DFT results

Formula  Space group  System  Theory  Result  observed
In$_6$As$_5$P  Cm  -  DFT (PBE)  length of lattice vector a 7.529 Å; cell parameter along the b axis 13.04 Å; lattice parameter c 7.531 Å; ρ 5.213 g/cm^3; avg. NN distance r$_{NN}$ 2.640 Å; interaxial angle β in the conventional cell 109.5 °  -
cubic BaZrO$_3$  Pm$\bar{3}$m  zirconium-site aluminum (Al$_{Zr}$), 1 out of 8  DFT (PBEsol)  length of lattice vector a 4.161 Å; mean dopant-site bond length (CN = 6) 2.011 Å; atomic volume change ΔΩ/Ω$_0$ -2.087 %  -
Sn$_2$Si$_3$C$_2$Ge$_3$  Cm  -  DFT (PBE)  length of lattice vector a 19.65 Å; cell parameter along the b axis 3.733 Å; lattice parameter c 5.432 Å; ρ 4.882 g/cm^3; avg. NN distance r$_{NN}$ 2.137 Å; interaxial angle β in the conventional cell 105.8 °  -
In$_2$PSb  P$\bar{4}$m2  -  DFT (PBEsol)  length of lattice vector a 4.375 Å; lattice parameter c 6.226 Å; ρ 5.327 g/cm^3; avg. NN distance r$_{NN}$ 2.642 Å; average nearest-neighbor distance around In (CN = 4) 2.688 Å  -
Pd$_6$GeSi$_2$  P31m  palladium-site gold (Au$_{Pd}$) (11-fold site), 1 out of 18  DFT (PBEsol)  length of lattice vector a 6.579 Å; lattice parameter c 3.426 Å; mean dopant-site bond length (CN = 11) 2.782 Å; atomic volume change ΔΩ/Ω$_0$ 0.579 %  -
RuNiSi$_2$  Pmn2$_1$  silicon-site aluminum (Al$_{Si}$) (site 2 of 2), x_Al = 25%  DFT (PBE)  length of lattice vector a 3.035 Å; cell parameter along the b axis 5.596 Å; lattice parameter c 6.257 Å; mean dopant-site bond length (CN = 8) 2.533 Å; atomic volume change ΔΩ/Ω$_0$ 2.132 %  -
Li3AlH6  R-3  Si substituting for Al (site 2 of 2), 1 in 4  DFT (r2SCAN)  length of lattice vector a 7.922 Å; lattice parameter c 9.501 Å; mean dopant-site bond length (CN = 6) 1.645 Å; atomic volume change ΔΩ/Ω$_0$ 0.384 %  -
In$_5$Ga$_3$Te$_8$  C2  -  DFT (r2SCAN)  length of lattice vector a 12.02 Å; cell parameter along the b axis 7.054 Å; lattice parameter c 12.07 Å; ρ 5.853 g/cm^3; avg. NN distance r$_{NN}$ 2.773 Å; interaxial angle β in the conventional cell 90.08 °  -
HfZrSiGeO8  I-4m2  -  DFT (PBEsol)  length of lattice vector a 6.639 Å; lattice parameter c 6.110 Å  -
WO$_3$  P4/nmm  -  DFT (PBEsol)  length of lattice vector a 5.332 Å; lattice parameter c 3.924 Å  a = 5.25, c = 3.915 Å (α (tetragonal), phase stable 720 to 900 C)
L11 CoPt  -  -  DFT (PBE)  length of lattice vector a 2.700 Å; lattice parameter c 12.93 Å; ρ 15.50 g/cm^3; avg. NN distance r$_{NN}$ 2.660 Å; minimum interatomic distance 2.660 Å  CoPt (P4/mmm): density 15.5 g/cm³
ZrHfSi$_2$  P2$_1$/m  silicon-site indium (In$_{Si}$) (next to 3 Hf, 2 Si and 4 Zr), 1 out of 16  DFT (PBEsol)  length of lattice vector a 5.275 Å; cell parameter along the b axis 3.786 Å; lattice parameter c 6.931 Å; mean dopant-site bond length (CN = 9) 2.793 Å; atomic volume change ΔΩ/Ω$_0$ 1.906 %  -
Ga$_2$NP  P3m1  -  DFT (PBE)  length of lattice vector a 3.554 Å; lattice parameter c 5.901 Å; ρ 4.744 g/cm^3; avg. NN distance r$_{NN}$ 2.089 Å; minimum interatomic distance 1.978 Å  -
SnGeSe$_2$  -  2D sheet  rev-vdW-DF2  length of lattice vector a 4.057 Å; cell parameter along the b axis 4.438 Å; avg. NN distance r$_{NN}$ 2.633 Å; out-of-plane distance between the outermost atoms 8.431 Å; average nearest-neighbor distance around Se (CN = 3) 2.709 Å  -
GaAlNP  R3m  aluminum-site germanium (Ge$_{Al}$), 1 out of 7  DFT (PBE)  length of lattice vector a 3.522 Å; lattice parameter c 17.87 Å; mean dopant-site bond length (CN = 3) 2.496 Å; atomic volume change ΔΩ/Ω$_0$ 2.164 %  -
Sc$_3$In$_2$N$_5$  C2/m  -  DFT (PBEsol)  length of lattice vector a 10.57 Å; cell parameter along the b axis 3.229 Å; lattice parameter c 7.876 Å; ρ 6.160 g/cm^3; avg. NN distance r$_{NN}$ 2.231 Å; interaxial angle β in the conventional cell 119.4 °  -
rocksalt SnTe  -  -  DFT (PBE)  length of lattice vector a 6.395 Å; ρ 6.255 g/cm^3; avg. NN distance r$_{NN}$ 3.198 Å; minimum interatomic distance 3.198 Å  a = 6.31 Å (single crystal, single-crystal X-ray diffraction), density 6.51 g/cm³ (NaCl structure)
TiRh  R$\bar{3}$m  -  DFT (PBEsol)  length of lattice vector a 2.927 Å; lattice parameter c 12.04 Å; ρ 8.403 g/cm^3; avg. NN distance r$_{NN}$ 2.624 Å; minimum interatomic distance 2.624 Å  TiRh (phase not stated): density 8.31 g/cm³
ZnTiO$_2$Cl$_2$  Pmm2  -  PBE+D3(BJ)  length of lattice vector a 3.341 Å; cell parameter along the b axis 3.717 Å; lattice parameter c 8.062 Å; ρ 3.585 g/cm^3; avg. NN distance r$_{NN}$ 2.094 Å; average interlayer spacing 8.062 Å  -
Hf$_3$S$_5$Se  P3m1  sulfur-site antimony (Sb$_{S}$) (site 5 of 5), 1 out of 20  PBE+D3(BJ)  length of lattice vector a 3.617 Å; lattice parameter c 17.68 Å; mean dopant-site bond length (CN = 3) 2.930 Å; atomic volume change ΔΩ/Ω$_0$ 1.193 %  -
Ga$_4$AsSb$_3$  R3m  arsenic-site sulfur (S$_{As}$), 1 out of 4  DFT (PBE)  length of lattice vector a 4.337 Å; lattice parameter c 42.10 Å; mean dopant-site bond length (CN = 4) 2.591 Å; atomic volume change ΔΩ/Ω$_0$ 0.451 %  -
Ni$_5$AuZn$_6$  Pmmm  nickel-site cobalt (Co$_{Ni}$) (next to 4 Ni and 8 Zn), 1 out of 10  DFT (PBEsol)  length of lattice vector a 3.336 Å; cell parameter along the b axis 5.386 Å; lattice parameter c 8.082 Å; mean dopant-site bond length (CN = 12) 2.547 Å; atomic volume change ΔΩ/Ω$_0$ -0.126 %  -
Cs2Ni3Se4  Fmmm  -  DFT (PBE)  length of lattice vector a 6.259 Å; cell parameter along the b axis 10.67 Å; lattice parameter c 15.36 Å  -
InBNP  R3m  -  DFT (PBE)  length of lattice vector a 3.395 Å; lattice parameter c 17.02 Å; ρ 5.004 g/cm^3; avg. NN distance r$_{NN}$ 1.823 Å; minimum interatomic distance 1.526 Å  -